DFT results

Ti7GeO16 (P1); r²SCANh; calculated direct band gap 3.67 eV; calculated Eg^SOC 3.67 eV; density ρ 4.37 g cm⁻³; decomposition energy ΔEd (compound minus competing phases) 20 meV atom⁻¹
Pt3Zr3Sb4 (I-43d); HSE; calculated direct band gap 1.39 eV
AlGeTe3 (P-31m); HSE; calculated direct band gap 1.79 eV
dolomite-type MgSnB2O6; HSE; calculated direct band gap 6.00 eV; calculated Eg^SOC 5.92 eV
YSbOS2 (P4/nmm); HSE; calculated direct band gap 0.20 eV; calculated Eg^SOC 0.09 eV
rubidium tetraperoxotantalate (I-42m); HSE; calculated direct band gap 5.65 eV
stannite SnCdAg2S4; HSE; calculated direct band gap 1.30 eV; calculated Eg^SOC 1.29 eV
Zn2MgTe3 (Cc); HSE; calculated direct band gap 2.52 eV; calculated Eg^SOC 2.22 eV
InSb3Te6 (P21/m); HSE; calculated direct band gap 0.66 eV
Zn3Mo2O9 (P21/m); HSE; calculated direct band gap 4.58 eV
PbHoCuSe3 (Pnma); HSE (remark: 4f levels left out); calculated direct band gap 2.14 eV
Ge2SiSe6 (I-42d); HSE; calculated direct band gap 2.64 eV; calculated Eg^SOC 2.46 eV
GdTeBr (Pmmn); HSE; calculated direct band gap 2.31 eV; calculated Eg^SOC 2.01 eV
Cu2SiO3 (Cmc21); HSE; calculated direct band gap 3.06 eV; density ρ 4.44 g cm⁻³; decomposition energy ΔEd (compound minus competing phases) 121 meV atom⁻¹
Zr3CaSr2O9 (P4/mmm); HSE; calculated direct band gap 5.30 eV; calculated Eg^SOC 4.86 eV
ScCuTe2 (C2/m); HSE; calculated direct band gap 0.88 eV; calculated Eg^SOC 0.48 eV
KLaCr2O8 (P21/c); HSE; calculated direct band gap 4.26 eV; density ρ 3.71 g cm⁻³; decomposition energy ΔEd (compound minus competing phases) -40 meV atom⁻¹
AlCuTeSe (I2_12_12_1); HSE; calculated direct band gap 1.88 eV; calculated Eg^SOC 1.74 eV; density ρ 4.98 g cm⁻³; decomposition energy ΔEd (compound minus competing phases) 24 meV atom⁻¹
AgCuZnSiTe4 (I-4); HSE; calculated direct band gap 1.66 eV; calculated Eg^SOC 1.44 eV
27R-carborundum; HSE; calculated direct band gap 4.20 eV; vs observed: SiC (cubic, F-43m): smallest direct gap = 6.0 eV (300 K)
Ba3Tl2O6 (I4/mmm); HSE; calculated direct band gap 1.44 eV
LiNaAs2S4 (P1); HSE; calculated direct band gap 2.09 eV; calculated Eg^SOC 2.07 eV
Ca3SbBO3 (P6_3/mmc); HSE; calculated direct band gap 3.24 eV
orthorhombic lanthanum gallium oxide; r²SCAN0; calculated direct band gap 6.91 eV; density ρ 7.35 g cm⁻³; decomposition energy ΔEd (compound minus competing phases) -23 meV atom⁻¹; vs observed: band gap = 4.4 eV, density = 7.208 g/cm³ (perovskite, from unit-cell volume)